PET-OMat-S (machine-learned potential) gives tetragonal MgHg4Se4Te (I-4m2, #119) (+2.4% biaxial strain in the (001) plane) (remark: without LO-TO splitting) a top optical phonon of 253 cm⁻¹.
Stillinger-Weber (force field) gives trigonal Cd6Zn2Se5Te3 (P3m1, #156) a volume of 28.5 Å³ per atom.
MACE-MPA-0 (machine-learned potential) gives monoclinic MgNb2O6 (C2/m, #12) (remark: doubtful: the cells may differ in a second way, such as a distortion that only some of them made, so their differences needn't come from the stated change) a volume of 13.0 Å³ per atom. In experiments on MgNb2O6 (Pbcn), the volume is 11.31 Å³/atom (diffraction).
WC predicts that CdY2Ag (P4/mmm) has a density of states within about 0.2 eV of the Fermi level of 1.008 states/eV per atom and a mean Fermi velocity of 2.751 10⁵ m/s.